DFT results

## orthorhombic NbW (Cmmm, orthorhombic)
r²SCAN-L results
atomic volume: 16.9 Å3/atom

## ZrSnS2Se2 (C2/m), sheet, 3 layers
HSE06+D3 results
E_vac − E_VBM: 6.69 eV

## Mg2HfPt3 (P-3m1), neutral Mg vacancy (next to 3 Hf, 3 Mg and 8 Pt), 36-atom cell, from the pure elements
DFT-LDA results
remark: doubtful: it includes the strain energy of another functional's geometry
formation energy E_f: 2.85 eV

## (010)-oriented monoclinic cadmium metastannate surface (P21/m, monoclinic), 9.8 Å thick film
GGA-PBEsol results
theoretical direct band gap: 0.948 eV
experiment: bulk CdSnO3 (Pnma): optical gap = 3.0 eV (at an unstated temperature)